Calculated properties

compound & symmetry & system & theory & result & measured \\
\hline
B$_{2}$Fe$_{3}$Pd & Fmm2 & - & DFT-PBEsol & density 8.585 g/cm³; mean distance to the nearest neighbour 2.180 Å; lattice constant a 4.334 Å; lattice constant b 7.249 Å; lattice constant c 7.278 Å; mean distance from the Pd site to its 15 nearest neighbours 2.540 Å & - \\
hexagonal GeSb2Te4 & R-3m & - & rev-vdW-DF2 & density 6.307 g/cm³; mean distance to the nearest neighbour 3.008 Å; lattice constant a 4.286 Å; lattice constant c 41.04 Å; mean distance from the Ge site to its 6 nearest neighbours 2.997 Å & density = 6.467 g/cm³ (stable, layered, calculated from lattice parameters), a = 4.252, c = 41.13 Å (21-layer polytype, powder, X-ray diffraction) \\
ordered Mg$_{0.5}$Cd$_{0.25}$Zn$_{0.25}$O & P3m1 & P3m1-type order, 10% pairs of dissimilar atoms & DFT (r2SCAN) & density 4.673 g/cm³; mean distance to the nearest neighbour 1.989 Å; lattice constant a 3.318 Å; lattice constant c 21.65 Å & - \\
Al$_{2}$LuO$_{6}$Y & R32 & - & DFT-PBE & density 6.685 g/cm³; mean distance to the nearest neighbour 1.969 Å; lattice constant a 5.293 Å; lattice constant c 12.71 Å; mean distance from the Lu site to its 3 nearest neighbours 2.209 Å & - \\
alpha-PbO2-type magnesium difluoride & - & - & DFT-PBE & density 3.097 g/cm³; mean distance to the nearest neighbour 1.990 Å; lattice constant a 4.648 Å; lattice constant b 5.627 Å; lattice constant c 5.109 Å; mean distance from the Mg site to its 6 nearest neighbours 2.020 Å & MgF2 (sellaite, P42/mnm): density = 3.148 g/cm³ \\
Cd3CS & Pmmm & - & DFT-PBE & density 6.038 g/cm³; mean distance to the nearest neighbour 2.377 Å; lattice constant a 3.880 Å; lattice constant b 4.233 Å; lattice constant c 6.383 Å; mean distance from the S site to its 4 nearest neighbours 2.673 Å & - \\
ordered TiGe$_{0.5}$Si$_{0.5}$ & P4/mmm & - & DFT-PBE & density 5.344 g/cm³; mean distance to the nearest neighbour 2.738 Å; lattice constant a 2.828 Å; lattice constant c 7.632 Å; mean distance from the Ti site to its 13 nearest neighbours 2.853 Å & - \\
rock salt vanadium monohydride & Fm-3m & - & DFT (LDA) & density 5.945 g/cm³; mean distance to the nearest neighbour 1.936 Å; lattice constant a 3.872 Å; mean distance from the H site to its 6 nearest neighbours 1.936 Å & VH (phase not stated): density = 5.4 g/cm³ \\
S$_{5}$SbTa & I4mm & - & DFT-PBE & density 2.926 g/cm³; mean distance to the nearest neighbour 2.372 Å; lattice constant a 6.151 Å; lattice constant c 13.89 Å; mean distance from the S site to its 2 nearest neighbours 2.597 Å & - \\
InO$_{3}$Sc & Cm & - & DFT-PBEsol & density 5.488 g/cm³; mean distance to the nearest neighbour 2.056 Å; lattice constant a 12.03 Å; lattice constant b 3.217 Å; lattice constant c 6.791 Å; β of the conventional cell 106.8 ° & - \\
NiCuBC & Amm2 & - & DFT-PBEsol & density 7.239 g/cm³; mean distance to the nearest neighbour 1.823 Å; lattice constant a 2.730 Å; lattice constant b 3.376 Å; lattice constant c 7.220 Å; mean distance from the Ni site to its 7 nearest neighbours 2.244 Å & - \\
AlIn$_{5}$N$_{6}$ & P31m & - & DFT-PBE & density 6.302 g/cm³; mean distance to the nearest neighbour 2.064 Å; lattice constant a 6.068 Å; lattice constant c 5.662 Å; mean distance from the In site to its 4 nearest neighbours 2.186 Å & - \\